DFT (r2SCAN) predicts that full-Heusler Co2FeAl (biaxial ε_∥ = +2.4%, (110) plane) has a magnetic moment of 1.26 μB per atom. Experimentally, unstrained Co2FeAl (Fm-3m) has a saturation moment per atom of 1.35 μB (polycrystal, 4.2 K, SQUID magnetometry).
DFT (PBEsol) predicts that SrAuAs in P-6m2, No. 187 has a volume of 24.4 Å³ per atom.